First-principles data

TM run on Al3N2As in No. 36, +0.75% biaxial strain in the (001) plane finished: volume = 13.5 Å³/atom
GGA-PBEsol run on TaIr3O8 in No. 148 finished: density of states within about 0.4 eV of the Fermi level = 0.412 states/eV per atom
r²SCAN run on Mo2B in P-31m, on the lattice of Mo2C finished: mean distance to the nearest neighbour = 2.120 Å, mean distance from the B site to its 6 nearest neighbours = 2.120 Å
GGA-PBEsol run on LuOH in No. 216 (remark: without LO-TO splitting) finished: top optical phonon = 1107 cm-1
DFT-LDA run on CaGeSe2 in No. 227 (remark: without LO-TO splitting) finished: top optical phonon = 241 cm-1
PET-OMat-S+D3(BJ) (machine-learned potential) run on Cu2ZnZrS4 in Pmn21 (remark: without LO-TO splitting) finished: top optical phonon = 388 cm-1
DFT-LDA run on Ca3Ga in P4/mmm finished: energy of formation = -0.26 eV/atom
HSE run on Mg2SnSiAs4 in I-4, -2% biaxial strain in the (100) plane finished: theoretical smallest direct gap = 1.979 eV, median energy of the optical transitions = 4.840 eV, energy relative to the unstrained cell = 5.524 meV/atom, mean in-plane stress, positive in tension = -1.768 GPa
HSE run on In3P2As in No. 115, P-4m2 order with 44% unlike pairs finished: lattice constant a = 4.219 Å, lattice constant c = 17.91 Å, density = 5.015 g/cm³, mean distance to the nearest neighbour = 2.575 Å
r²SCAN run on Sc2GeO5 in No. 15, -1% uniaxial strain along [010] finished: lowest optical phonon at the zone centre (negative if imaginary) = 98.10 cm⁻¹, mean electronic relative permittivity = 3.672, long-wavelength refractive index (mean over directions) = 1.916
MACE-MPA-0+D3(BJ) (machine-learned potential) run on LuCr2AlO6 in R3 (remark: without LO-TO splitting) finished: top optical phonon = 723 cm-1
GGA-PBEsol run on Si3ZrO8 in No. 111 finished: energy of formation = -2.70 eV/atom
SevenNet-0 (machine-learned potential) run on Y5Si2O12 in No. 12 (remark: without LO-TO splitting) finished: top optical phonon = 688 cm-1
GGA-PBEsol run on Ba2Ir2Al7Ga in No. 10 finished: volume = 20.8 Å³/atom
r²SCAN run on strontium digallide in No. 191 finished: volume = 25.7 Å³/atom
HSE run on ScGeNO2 in No. 74, on the lattice of ScTiNO2 finished: onset of strong absorption (10 per μm) = 3.796 eV, reflectance at 589 nm = 17.03 %, refractive index at 589 nm = 2.405, extinction coefficient at 589 nm = 0.013, refractive index at 193 nm = 2.474, extinction coefficient at 193 nm = 1.258
HSE06+D3(BJ) run on NbSn2Te6 in No. 12 finished: density of states within about 0.2 eV of the Fermi level = 0.248 states/eV per atom
LDA+U run on C10H10FeN4O10 in No. 2, at 1.5 GPa finished: volume = 8.2 Å³/atom; vs measured: C10H10FeN4O10 (P-1) at ambient pressure: volume = 10.39 Å³/atom (298 K, diffraction)
DFT-LDA run on W3MoSe6Te2 in Pmm2, +6.75% shear strain between [010] and [001] finished: theoretical smallest direct gap = 0.878 eV
PBEsol+DMFT run on Sc2MnPt9 in No. 139, I4/mmm order with 56% unlike pairs finished: largest lasting moment of a d shell in the paramagnet = 3.992 μB, largest instantaneous moment of a d shell = 4.087 μB
RPA@r2SCAN run on ordered Mg0.25Cd0.75O in No. 65, Immm order finished: energy relative to the Cmmm order = -0.089 meV/atom
r2SCAN+rVV10 run on SnCdSeTe in P63mc finished: hole mass (harmonic mean over directions) = 0.296 m_e
DFT-LDA run on In4S2Se3Te in Pm finished: volume = 25.0 Å³/atom
GGA-PBEsol run on MgCoZn4O6 in No. 143 finished: volume = 11.8 Å³/atom
GGA-PBEsol run on VCd3 in No. 221 (remark: not the ground state; doubtful: the cells may be in different spin or electronic states, so their differences needn't come from the stated change) finished: volume = 18.5 Å³/atom
HSE run on Nb6W5Ni in No. 71 finished: energy of formation = 0.00 eV/atom
r²SCAN run on Sc5InN6 in No. 123 finished: theoretical band gap = 0.55 eV
SOGGA11 run on Ru2Co11NiZn2 in No. 139 finished: density of states within about 0.4 eV of the Fermi level = 1.649 states/eV per atom, spin polarisation near the Fermi level = -22.09 %, largest spin moment on one atom = 1.323 μB
optB88-vdW run on ordered Sn0.4Si0.2Ge0.4 in No. 160 finished: theoretical band gap = 0.00 eV
HSE run on Mg3Y4Ga in No. 123, +4.5% biaxial strain in the (001) plane finished: density of states within about 0.2 eV of the Fermi level = 0.729 states/eV per atom
r²SCAN run on MoCo2Pt in No. 139 (remark: doubtful: it includes the strain energy of another functional's geometry) finished: energy of formation = 0.03 eV/atom
GGA-PBEsol run on zinc orthosilicate-V in No. 74, +1.5% biaxial strain in the (001) plane finished: energy relative to the unstrained cell = 3.420 meV/atom, mean in-plane stress, positive in tension = 3.698 GPa